Simulation summary

According to DFT (PBEsol), MnCoGa (I4mm) has a length of lattice vector a of 2.959 angstrom, a cell parameter along the c axis of 8.281 angstrom, a theoretical density of 8.410 g/cc, a mean nearest-neighbour (NN) spacing of 2.477 angstrom and a shortest interatomic distance d_min of 2.471 angstrom. According to hybrid DFT (HSE06), Rh incorporated on the Pt sublattice (4-fold site) in La₂CoPt₃Ge₄ (C222) (1 in 9) has a DOS within ~0.4 eV of EF of 0.397 states/eV per atom, a DOS spin polarization near EF of -3.66 %, a total spin moment per cell of 5.529 μ_B and a largest local magnetic moment (spin contribution) of 1.896 μ_B. According to hybrid DFT (HSE06), a neutral vacancy on the Ga sublattice (site 1 of 2) in Ga₂Al₃BAs₆ (Pm) (24-atom cell) (remark: doubtful: the cell, or its vacuum, may be too small for this result) has a theoretical maximum gap around the Fermi energy of 1.396 eV. At the DFT (r2SCAN) level, the (112̄0) face of θ-tantalum mononitride (P6̄m2) (4.4 Å film) shows a DOS within ~0.2 eV of EF of 1.024 states/eV per atom. At the DFT (r2SCAN) level, Co2PtTe6 (P-31m) shows a mean atomic volume of 24.2 Å³/atom. According to r2SCAN+rVV10, Ir4Cu3O12 (Im-3) has a DOS within ~0.4 eV of EF of 0.727 states/eV per atom. According to hybrid DFT (HSE06), CsPS₃ (Immm) has a theoretical maximum gap around the Fermi energy of 3.054 eV and a theoretical gap between the highest occupied and lowest unoccupied levels of 3.054 eV. According to optPBE-vdW, a neutral vacancy on the C sublattice in Zr₄CuC₂N (R3̄m) (32-atom cell, from the pure elements) (remark: doubtful: it includes the strain energy of another functional's geometry) has a formation energy E_f of 2.35 eV. According to HSE06+D3(BJ), YHI₂ (R3m) has a theoretical Eg of 3.53 eV. According to HISS, the (110) face of alpha-sodium trioxovanadate(V) (13.8 Å film) has a theoretical Eg (direct) of 5.326 eV. Experiment gives bulk NaVO3 (C2/c) a band gap of 3.1 eV (powder, 295 K, diffuse reflectance). According to DFT (PBEsol), Cr substituting for Fe (site 4 of 4) in Fe13Ge3 (Pm-3m) (7.69% Cr) (remark: doubtful) has a length of lattice vector a of 5.637 angstrom, a mean dopant-site bond length (CN = 8) of 2.455 angstrom and a ΔV/V (per-atom volumes) of 0.530 %. According to hybrid DFT (HSE06), ordered MgAl₀.₅Ga₁.₅S₂Se₂ (P1) has a mean atomic volume of 24.1 Å³/atom. At the DFT (r2SCAN) level, a (100) film of LaCoPO (about 10 Å thick, with Lu for the outermost La) (remark: doubtful) shows a DOS within ~0.2 eV of EF of 0.279 states/eV per atom. At the hybrid DFT (HSE06) level, Sn incorporated on the Cu sublattice (site 2 of 2) in orthorhombic Cu₃AsS₄ (1 in 12) shows a DOS within ~0.4 eV of EF of 0.236 states/eV per atom. At the N12 level, the (001) face of ZrCo₄Ge₆ (I4̄2m) (4.3 Å film) shows a DOS within ~0.2 eV of EF of 0.639 states/eV per atom. According to r2SCAN+SOC, a neutral Ca vacancy (16-fold site) in Ca3PtZn8 (R-3m) (48-atom cell) has a DOS within ~0.4 eV of EF of 0.396 states/eV per atom. According to DFT (PBEsol), Hf2Ta3V2C7 (R3m) has a bulk elastic modulus of 304 GPa. According to DFT (r2SCAN), the (100) face of TaNb₂Al₉ (C2/m) (8.5 Å film) has a vacuum work function of 4.17 eV. According to PBEsol+SOC, the (100) surface of PdNi4 (C2/m) (3.6 Å film) has a magnetization M of 0.65 Bohr magnetons per atom. At the SOGGA level, the (101) surface of V3Mo2Pd (P4/mmm) (8.7 Å film) shows a magnetization M of 0.22 Bohr magnetons per atom. According to r2SCAN+SOC, a neutral Nb vacancy in NbVMo2 (Fm-3m) (32-atom cell) has a DOS within ~0.4 eV of EF of 0.786 states/eV per atom. At the hybrid DFT (HSE06) level, a neutral Ga self-interstitial in Ca₂Ir₄Ga₃Sn (P4̄m2) (30-atom cell) shows a DOS within ~0.4 eV of EF of 0.306 states/eV per atom. According to DFT (r2SCAN), a neutral H interstitial in Hf₉In₂Al (P4/mmm) (24-atom cell, from the pure elements) has a formation energy E_f of -0.67 eV. At the MACE-MPA-0 (machine-learned potential) level, a neutral vacancy on the Y sublattice (site 1 of 2) in LaY₄Al₅ (P4/mmm) (40-atom cell, from the pure elements) shows a formation energy E_f of 1.89 eV. At the rVV10 level, a 2D slab of ordered GaSe₀.₅S₀.₅ (Cm) (2 layers) shows a theoretical Eg (direct) of 1.397 eV. According to hybrid DFT (HSE06), the (100) face of SnGeSi₄ (I4̄m2) (8.0 Å film, hydrogen-capped) has a theoretical Eg (direct) of 1.473 eV and an E_surf with the bulk solid and H₂ molecules as reference states of 0.150 J m-2. At the DFT (r2SCAN) level, Sb₂AsTe₂ (C2/m) (remark: doubtful: it includes the strain energy of another functional's geometry) shows an E_f of -0.05 eV per atom. At the TASK level, the (101̄1) face of V₄Pt (R3̄m) (7.0 Å film) shows a DOS within ~0.2 eV of EF of 0.934 states/eV per atom. According to hybrid DFT (HSE06), a (101̄0)-oriented slab of Sr₂Zn₆Ga₃ (about 13 Å thick (on the ordered crystal's own axes), with In for the outermost Ga) has a vacuum work function of 3.52 eV. According to DFT (r2SCAN), Zn incorporated on the Si sublattice in cubic perovskite strontium metasilicate (1 in 8) has a length of lattice vector a of 3.713 angstrom, a mean dopant-site bond length (CN = 6) of 2.047 angstrom and a ΔV/V (per-atom volumes) of 4.603 %. At the DFT (r2SCAN) level, a 2D slab of WSnS₄ (Cm) (4 layers) shows a DOS within ~0.2 eV of EF of 0.254 states/eV per atom. At the r2SCAN+SOC level, Nb incorporated on the vanadium sublattice (site 1 of 2) in CaV₃Sb₄ (Fmmm) (1 in 12) (remark: doubtful: it includes the strain energy of another functional's geometry) shows a substitutional energy of -0.10 eV.